When ZnCu7 [Fm-3m] is calculated with HSE06 (remark: doubtful: it includes the strain energy of another functional's geometry), the heat of formation is 0.0 eV atom⁻¹. When C11H13ClN2O [P-1] (+0.5% uniaxial strain along [100]) is calculated with B3PW91, the calculated band-gap energy is 4.6 eV. When chalcopyrite magnesium silicon nitride (-1.2% biaxial strain in the (001) plane) is calculated with PBEsol, the (001) out-of-plane strain is 1.887 %. We ran r²SCAN on LaY2O4 [Cmcm] and found that its density of electronic states g(E) within roughly 0.4 eV on either side of the Fermi level is 0.216 states/eV per atom, its VRH shear modulus G is 73.25 GPa, its Hill Young's modulus E_H is 188.9 GPa, its Poisson's ratio (Voigt–Reuss–Hill average) is 0.289, its longitudinal sound velocity v_l (polycrystalline) is 6.367 km/s and its speed of sound (shear waves, polycrystal) is 3.466 km/s. We ran PBEsol+DMFT on Mn3FeB3C [Pm] (+1.6% biaxial strain in the (001) plane) and found that its largest local d moment surviving at long times in the paramagnet is 1.204 μB, its largest instantaneous d-electron local moment is 2.218 μB and its effective mass enhancement is 2.518. When Ru2Mn [P-3m1] (on the lattice of Fe2Mn) is calculated with r²SCAN, the magnetic moment is 1.0 μB/atom. When CoNi3Cu4 [P-4m2] is calculated with LDA, the magnetic moment is 0.3 μB/atom. When Ag3PS4 [Pmn21] is calculated with HSE06, the a is 7.740 angstrom, the unit-cell parameter b is 6.872 angstrom, the lattice constant c is 6.585 angstrom, the crystallographic density D_x is 4.578 g/cm3, the mean nearest-neighbour (NN) spacing is 2.234 angstrom and the minimum first-shell distance around P is 2.038 angstrom. Experiment gives it a = 7.638, b = 6.853, c = 6.498 Å (single crystal, 296 K, single-crystal XRD, on the paper's own axes). When C4H21NO6 [P2_1/m] (at 0.5 GPa) is calculated with TASK, the electron effective mass m* is 0.89 m₀. When krypton [Fm-3m] is calculated with r2SCAN+D3(BJ), the VRH shear modulus G is 1.90 GPa, the Hill Young's modulus E_H is 4.74 GPa, the stiffness matrix element C11 is 4.64 GPa, the stiffness matrix element C12 is 2.40 GPa and the stiffness matrix element C44 is 2.70 GPa. We ran LDA on HfGe2 [Cmcm] (+2% uniaxial strain along [001]) and found that its calculated band-gap energy is 0.0 eV. Experiment gives unstrained HfGe2 (Cmcm) a band gap of 0 eV (a metal, no gap). When LaPtGe2 [Cmcm] is calculated with PBEsol, the crystallographic density D_x is 9.639 g/cm3, the mean nearest-neighbour (NN) spacing is 2.668 angstrom, the a is 4.365 angstrom, the unit-cell parameter b is 17.17 angstrom, the lattice constant c is 4.407 angstrom and the average Ge-site bond length (first coordination sphere) is 2.507 angstrom. As measured, it has a = 4.377, b = 17.186, c = 4.394 Å (X-ray diffraction, on the paper's own axes). When carbon disulfide [R-3c] (at 1 GPa) is calculated with HSE06+D3, the calculated min. direct gap is 3.920 eV. When niobium gallium carbide MAX phase is calculated with HSE06, the calculated band-gap energy is 0.0 eV. When RuCoCuAl [P4mm] (+1.5% shear strain between [001] and [110]) is calculated with PBEsol, the magnetic moment is 0.4 μB/atom. We ran CHGNet 0.3.0 (machine-learned potential) on SnGe4Te5 [Cm] (-2% uniaxial strain along [100]) (remark: doubtful) and found that its strain-induced change in total energy is 0.379 meV atom⁻¹ and its σ_uniaxial (tensile > 0) is -0.223 GPa.